At the DFT (PBEsol) level, AsIZn$_{2}$ [P$\bar{6}$m2] shows an a of 3.880 Å, a cell length c of 6.656 Å, a density of 6.365 g/cm3 and a mean distance to the closest neighbouring atom of 2.687 Å.
According to DFT (r2SCAN), Al$_{2}$In [Cmcm] has an a of 4.056 Å, a b-axis length of 14.33 Å, a cell length c of 4.148 Å, a density of 4.649 g/cm3 and a mean distance to the closest neighbouring atom of 2.846 Å.
At the DFT (PBE) level, La2CoNiS6 [R-3] shows an a of 6.775 Å, a cell length c of 14.16 Å, a density of 5.201 g/cm3 and a mean distance to the closest neighbouring atom of 2.437 Å.
Experimentally, WO3 (P6/mmm) has a = 7.298, c = 3.899 Å (diffraction). Experimentally, WO3 (P21/c) has a density of 7.16 g/cm³ (crystalline, approximate). According to DFT (PBEsol), hexagonal tungsten trioxide [P6/mmm] has an a of 7.389 Å, a cell length c of 3.800 Å, a density of 6.428 g/cm3 and a mean distance to the closest neighbouring atom of 1.901 Å.
At the DFT (PBEsol) level, ordered PbZr$_{0.5}$Ti$_{0.5}$O$_{3}$ [P4mm] ((001)-plane biaxial strain: +0.8%) shows an a of 4.022 Å, a cell length c of 8.331 Å, a density of 8.003 g/cm3, a mean distance to the closest neighbouring atom of 2.070 Å, a distance from lead to the closest atom in its first coordination shell of 2.501 Å and a maximum distance from Pb to its first-shell neighbors of 2.544 Å.
According to DFT (PBEsol), AgAlCuPt [Pmmm] has an a of 3.602 Å, a b-axis length of 3.849 Å, a cell length c of 4.092 Å, a density of 11.52 g/cm3, a mean distance to the closest neighbouring atom of 2.636 Å and a distance from copper to the closest atom in its first coordination shell of 2.636 Å.
At the PBE+U level, FeMn$_{2}$Na$_{3}$O$_{6}$ [P$\bar{1}$] shows an a of 2.954 Å, a b-axis length of 6.421 Å and a cell length c of 7.461 Å.
As measured, AlS8V4 (F-43m) has a = 9.656 Å (X-ray powder diffraction). According to DFT (PBE), AlS$_{8}$V$_{4}$ [F$\bar{4}$3m] has an a of 9.714 Å, a density of 3.530 g/cm3, a mean distance to the closest neighbouring atom of 2.292 Å, a distance from sulfur to the closest atom in its first coordination shell of 2.276 Å and a maximum distance from S to its first-shell neighbors of 2.544 Å.
At the DFT (PBEsol) level, Co$_{5}$Pd$_{2}$Pt$_{3}$ [P2/m] (spin-polarized, FM) shows an a of 6.435 Å, a b-axis length of 2.641 Å, a cell length c of 7.797 Å, a density of 14.17 g/cm3, a mean distance to the closest neighbouring atom of 2.611 Å and a ∠(a, c) of the conventional cell of 104.9 degrees.
At the DFT (r2SCAN) level, MgIn2HfO6 [P-3m1] shows an a of 3.481 Å, a cell length c of 12.07 Å, a density of 6.926 g/cm3, a mean distance to the closest neighbouring atom of 2.089 Å, a distance from magnesium to the closest atom in its first coordination shell of 2.241 Å and a maximum distance from Mg to its first-shell neighbors of 2.241 Å.
According to DFT (PBE), Ge$_{3}$PbSi$_{2}$ [I$\bar{4}$m2] (Imm2 ordered phase) has an a of 4.118 Å, a cell length c of 17.93 Å, a density of 5.259 g/cm3 and a mean distance to the closest neighbouring atom of 2.504 Å.
At the DFT (PBEsol) level, ordered W$_{0.5}$Mo$_{0.5}$S$_{3}$ [P4/mmm] (pressurized to 4 GPa) shows an a of 4.576 Å, a cell length c of 9.158 Å, a density of 4.088 g/cm3, a mean distance to the closest neighbouring atom of 2.287 Å and an average S-site bond length (2 nearest neighbors) of 2.289 Å.
According to DFT (r2SCAN), Ag$_{2}$AlCu [P3m1] (pressurized to 2.5 GPa) has an a of 2.836 Å, a cell length c of 8.644 Å, a density of 8.447 g/cm3 and a mean distance to the closest neighbouring atom of 2.612 Å.
As measured, BeCl2 (Ibam) has a = 5.285, b = 9.807, c = 5.227 Å (diffraction, on the paper's own axes). According to r2SCAN+D3(BJ), α-BeCl2 [Ibam] (+2% biaxial strain in the (100) plane) (remark: doubtful) has an a of 5.107 Å.
According to PBE+D3(BJ), ordered InSe$_{0.5}$S$_{0.5}$ [P$\bar{6}$m2] has an a of 3.956 Å, a cell length c of 16.48 Å, a density of 5.067 g/cm3 and a mean distance to the closest neighbouring atom of 2.597 Å.
At the DFT (r2SCAN) level, a sheet of ordered Ge$_{0.5}$Sn$_{0.5}$SSe (uniaxial strain of -2.4% parallel to the shortest primitive vector) shows an a of 3.552 Å, a b-axis length of 6.338 Å, a mean distance to the closest neighbouring atom of 2.502 Å, a vertical height h between the lowest and highest atoms of 3.120 Å, a distance from sulfur to the closest atom in its first coordination shell of 2.437 Å and a maximum distance from S to its first-shell neighbors of 2.573 Å.
According to DFT (PBEsol), ordered Ga$_{0.5}$Al$_{0.5}$N [R$\bar{3}$m] (pressurized to 12 GPa) has an a of 2.882 Å, a cell length c of 14.12 Å, a density of 6.119 g/cm3, a mean distance to the closest neighbouring atom of 2.024 Å and an average Ga-site bond length (6 nearest neighbors) of 2.067 Å.
According to DFT (PBE), ordered Ge$_{0.25}$Si$_{0.75}$ [P3m1] (uniaxially strained by +0.8% along [0001]) has an a of 3.899 Å, a cell length c of 6.498 Å, a density of 3.046 g/cm3, a mean distance to the closest neighbouring atom of 2.394 Å, a distance from silicon to the closest atom in its first coordination shell of 2.386 Å and a maximum distance from Si to its first-shell neighbors of 2.455 Å.
At the DFT (PBEsol) level, Na3Cr3GeO8 [P2/m] (-2% uniaxial strain along [010]) shows an a of 5.037 Å, a b-axis length of 5.775 Å, a cell length c of 5.712 Å, a density of 4.464 g/cm3, a mean distance to the closest neighbouring atom of 2.021 Å and a distance from chromium to the closest atom in its first coordination shell of 1.974 Å.
According to DFT (PBEsol), Al$_{6}$Cu$_{2}$Ru [Fmmm] has an a of 5.725 Å, a b-axis length of 5.737 Å, a cell length c of 17.63 Å, a density of 4.475 g/cm3 and a mean distance to the closest neighbouring atom of 2.490 Å.
At the DFT (PBEsol) level, Ge$_{2}$NiPd [P2$_{1}$/m] shows an a of 5.522 Å, a b-axis length of 3.509 Å, a cell length c of 5.992 Å, a density of 8.877 g/cm3, a mean distance to the closest neighbouring atom of 2.387 Å and a ∠(a, c) of the conventional cell of 90.29 degrees.
At the DFT (r2SCAN) level, N$_{5}$Ta$_{2}$W$_{3}$ [Cm] ((010)-plane biaxial strain: +3%) shows an a of 12.96 Å, a b-axis length of 2.845 Å, a cell length c of 5.961 Å, a density of 14.96 g/cm3, a mean distance to the closest neighbouring atom of 2.223 Å and a distance from tantalum to the closest atom in its first coordination shell of 2.231 Å.
According to DFT (PBE), Ge$_{2}$Si$_{2}$TiV [F222] (uniaxially strained by +0.8% along [100]) has an a of 4.866 Å, a b-axis length of 8.339 Å, a cell length c of 8.584 Å, a density of 5.725 g/cm3, a mean distance to the closest neighbouring atom of 2.558 Å and a distance from silicon to the closest atom in its first coordination shell of 2.552 Å.
At the DFT (PBE) level, GaNiPr [Pnma] shows an a of 7.387 Å, a b-axis length of 4.566 Å and a cell length c of 6.950 Å.
At the DFT (PBE) level, HfN$_{3}$TiZr [Imm2] ((001)-plane biaxial strain: +0.8%) shows an a of 3.192 Å, a b-axis length of 4.516 Å, a cell length c of 9.447 Å, a density of 8.771 g/cm3, a mean distance to the closest neighbouring atom of 2.218 Å and a distance from titanium to the closest atom in its first coordination shell of 2.208 Å.
According to DFT (PBE), Ba3ZrTi2O9 [Cmmm] (-3% uniaxial strain along [100]) has an a of 5.601 Å, a b-axis length of 17.43 Å, a cell length c of 4.146 Å, a density of 6.094 g/cm3, a mean distance to the closest neighbouring atom of 2.161 Å and a distance from oxygen to the closest atom in its first coordination shell of 1.956 Å.
At the DFT (PBE) level, CHfN$_{4}$Nb$_{3}$Zr [Imm2] ((001)-plane biaxial strain: -3%) shows an a of 3.084 Å, a b-axis length of 4.330 Å, a cell length c of 16.56 Å, a density of 9.256 g/cm3, a mean distance to the closest neighbouring atom of 2.169 Å and a distance from carbon to the closest atom in its first coordination shell of 2.165 Å.
As measured, unstrained Nb2C (phase not stated) has a density of 7.8 g/cm³. According to DFT (PBEsol), diniobium carbide [Pnma] ((001)-plane biaxial strain: +2.25%) has an a of 11.10 Å, a b-axis length of 3.137 Å, a cell length c of 4.866 Å, a density of 7.756 g/cm3, a mean distance to the closest neighbouring atom of 2.182 Å and a distance from carbon to the closest atom in its first coordination shell of 2.182 Å.
In experiments on Te (hexagonal-rhombohedral, metallic, P3121), the density is 6.24 g/cm³. At the DFT (PBEsol) level, tellurium [C2/m] shows an a of 7.514 Å, a b-axis length of 4.336 Å, a cell length c of 5.707 Å, a density of 6.837 g/cm3, a mean distance to the closest neighbouring atom of 3.093 Å and a ∠(a, c) of the conventional cell of 90.01 degrees.
When Zn3Sb2 (orthorhombic) at ambient pressure is measured, the density is 6.33 g/cm³. According to DFT (r2SCAN), trizinc diantimonide [Pn$\bar{3}$m] (pressurized to 1.5 GPa) has an a of 6.224 Å, a density of 6.055 g/cm3, a mean distance to the closest neighbouring atom of 2.695 Å, a distance from antimony to the closest atom in its first coordination shell of 2.695 Å, a maximum distance from Sb to its first-shell neighbors of 2.695 Å and a ΔV/V of -2.638 %.
According to PBE+D3(BJ), tungsten sulfoselenide [P$\bar{3}$m1] (uniaxially strained by +2.4% along [1$\bar{1}$00]) has an a of 3.269 Å, a cell length c of 24.85 Å, a density of 8.637 g/cm3, a mean distance to the closest neighbouring atom of 2.473 Å, a distance from sulfur to the closest atom in its first coordination shell of 2.421 Å and a maximum distance from S to its first-shell neighbors of 2.442 Å.
At the DFT (PBE) level, NaO$_{6}$YZr$_{2}$ [Amm2] (pressurized to 1.5 GPa) shows an a of 8.263 Å, a b-axis length of 5.722 Å, a cell length c of 5.960 Å, a density of 4.600 g/cm3, a mean distance to the closest neighbouring atom of 2.088 Å and a distance from sodium to the closest atom in its first coordination shell of 2.412 Å.